Computed values

trigonal TiCrSe2 in P-31m by PET-OMat-S (machine-learned potential) (remark: doubtful: it relaxed to a cell whose proportions differ from the given one's by over 8%) -> formation energy -0.68 eV/atom
monoclinic Te3SeO8 in C2 by hybrid DFT (HSE06) -> theoretical smallest direct gap 4.180 eV
tetragonal ZrCu2Si2 in I4/mmm by DFT (r2SCAN) -> formation energy -0.50 eV/atom
monoclinic Cu10SnGe in C2/m by SG4 -> volume 12.5 Å³/atom
hexagonal TiAs in P63/mmc, uniaxially strained by +3% along [11-20] by DFT (r2SCAN) -> electron-phonon coupling constant λ 0.207, electrons' mean free path at 300 K 6.002 nm
orthorhombic Al3As2Sb in Imm2, under biaxial strain of +4.5% in the (010) plane, other dimensions fixed by r2SCAN+D4 -> theoretical smallest direct gap 1.300 eV
trigonal Ba2Ag in P-3m1 by DFT (r2SCAN) -> density of states within about 0.2 eV of the Fermi level 0.999 states/eV per atom, mean Fermi velocity 3.762 10⁵ m/s, Drude plasma energy (mean over directions) 2.911 eV, Drude plasma energy (in the basal plane) 2.801 eV, Drude plasma energy (along c) 3.119 eV, resistivity times mean free path, ρλ (mean over directions) 24.33 10⁻¹⁶ Ω m²
cubic LiTaOsGe in F-43m, in the LiTaOsSi lattice by MS2 -> theoretical band gap 0.51 eV
trigonal SrBi2S6 in P-31m, uniaxially strained by +2% along [1-100] by optB86b-vdW -> density of states within about 0.2 eV of the Fermi level 0.369 states/eV per atom
chalcopyrite AgInTe2, uniaxially strained by +2.25% along [110] by AM05 -> volume 34.3 Å³/atom; vs experiment: unstrained AgInTe2 (I-42d): volume 33.02 Å³/atom (diffraction)
cubic MnFe2Al in Fm-3m by MS-B86bl (remark: not the ground state) -> largest spin moment on one atom 2.269 μB
SrAl2O4 in Pnma by hybrid DFT (HSE06) -> theoretical band gap 6.25 eV; vs experiment: SrAl2O4 (P21): optical gap 6.5 eV (onset of fundamental absorption in VUV spectra)
hexagonal TaRu3 in P63/mmc by hybrid DFT (HSE06) -> volume 14.3 Å³/atom
rhombohedral Y2ScAlS6 in R3 by optB88-vdW -> hole mass (harmonic mean over directions) 0.534 m_e
tetragonal HfZrTa2Ge2 in I4mm, uniaxially strained by -1% along [110] by DFT (r2SCAN) (remark: without LO-TO splitting) -> highest zone-center phonon frequency 248 cm-1
orthorhombic V3Ag in Cmmm by DFT (r2SCAN) -> formation energy 0.15 eV/atom
monoclinic Ba2CdIn2O6 in C2/m by MACE-MPA-0 (machine-learned potential) -> volume 18.5 Å³/atom
trigonal PbRu2O6 in P-31m by DFT (PBEsol) -> elastic constant C44 43.11 GPa, Poisson's ratio (Hill average) 0.305, longitudinal speed of sound in a polycrystal 4.660 km/s, transverse speed of sound in a polycrystal 2.469 km/s, elastic Debye temperature 347.7 K
rhombohedral Sc2ZnAl3 in R-3m, (0001) in-plane biaxial strain of +0.75% by DFT (r2SCAN) -> lattice constant a 5.379 Å, lattice constant c 12.77 Å, density 3.679 g/cm³, mean distance to the nearest neighbour 2.784 Å, shortest distance from Sc to its first shell of neighbours 3.085 Å, longest distance from Sc to its first shell of neighbours 3.287 Å
tetragonal NaCu2VSe4 in P-42m by hybrid DFT (HSE06) (remark: without LO-TO splitting) -> highest zone-center phonon frequency 367 cm-1
rhombohedral Cd3ZnS3Se in R3m by Stillinger-Weber (force field) (remark: without LO-TO splitting) -> highest zone-center phonon frequency 411 cm-1
tetragonal Ba3PtO4 in I4/mmm, (001) in-plane biaxial strain of +0.5% by PET-OMat-S+D3(BJ) (machine-learned potential) -> lowest optical phonon at the zone centre (negative if imaginary) 44.68 cm⁻¹
rhombohedral La4Zn3Ga in R-3m by PET-OMAD-S (machine-learned potential) -> volume 25.0 Å³/atom
tetragonal V2In in I4/mmm by TM -> density of states within about 0.2 eV of the Fermi level 0.734 states/eV per atom, mean Fermi velocity 3.342 10⁵ m/s
rhombohedral CaBi2HfO6 in R3, under biaxial strain of -3.6% in the (0001) plane, other dimensions fixed by GW (G₀W₀@r2SCAN) -> theoretical smallest direct gap 4.421 eV
orthorhombic In2Al2As3Bi in Pmm2 by DFT (r2SCAN) -> volume 27.7 Å³/atom
orthorhombic Co4HfNbSi4 in Cmmm, in the Co4HfZrSi4 lattice by DFT (r2SCAN) -> phonon-limited resistivity at 300 K 19.6 μΩ cm
orthorhombic Tl3IBr2 in Immm by DFT-LDA (remark: doubtful) -> hole mass (harmonic mean over directions) 0.272 m_e
orthorhombic ScNi2In in Immm by DFT (r2SCAN) -> lattice constant a 4.397 Å, lattice constant b 4.398 Å, lattice constant c 6.224 Å, density 7.646 g/cm³, mean distance to the nearest neighbour 2.693 Å, mean distance from In to its 8 nearest neighbours 2.694 Å
orthorhombic ScCoIr2B2 in Cccm, (010) in-plane biaxial strain of +1% by DFT (r2SCAN) -> volume 12.2 Å³/atom
orthorhombic NbCoMo4 in Cmm2, (001) in-plane biaxial strain of +1.6% by DFT (r2SCAN) -> theoretical band gap 0.00 eV
orthorhombic Si5C3 in Amm2 by DFT (PBEsol) -> longest distance from Si to its first shell of neighbours 2.043 Å